DFT results

At the PBEsol level, C1 Ge1 Nb1 Si1 (space group P3m1, No. 156) shows a volume of 16 Å³ per atom. According to PBE+U, CuNiCrF6 (space group P321) has a volume of 12 Å³ per atom. At the PBE level, Mn2AuPd (space group Pmmm) shows a volume of 15 Å³ per atom. At the RPBE level, Al1 Ir2 Ti1 (space group P4/mmm, No. 123) shows a volume of 15 Å³ per atom. At the PBEsol level, O5 Sb1 Ta1 (space group I4mm, No. 107) (at 12 GPa) shows a volume of 17 Å³ per atom. At the MACE-MPA-0 (machine-learned potential) level, N1 Si1 Ti1 (space group I4$_{1}$md, No. 109) (+1.6% biaxial strain in the (001) plane) shows a volume of 11 Å³ per atom. At the PBE level, O6 Sn1 Sr2 Zr1 (space group P4/mmm, No. 123) shows a volume of 14 Å³ per atom. At the PBEsol level, HfZrSi2Se8 (space group Pmm2) (at 7.5 GPa) shows a volume of 20 Å³ per atom. At the PW91 level, Ag1 In1 O4 Sr2 (space group P4/mmm, No. 123) shows a volume of 18 Å³ per atom. At the PBEsol level, Hf1 O4 V1 (space group Pmc2$_{1}$, No. 26) shows a volume of 17 Å³ per atom. According to PBEsol, K1 O1 Se1 V1 (space group Pmm2, No. 25) has a volume of 22 Å³ per atom. At the PBEsol+D3(BJ)+SOC level, rock-salt HgS (space group Fm-3m, No. 225) (at 6 GPa) shows a volume of 19 Å³ per atom. As measured, HgS (F-43m) at ambient pressure has a volume of 25.05 Å³/atom (diffraction).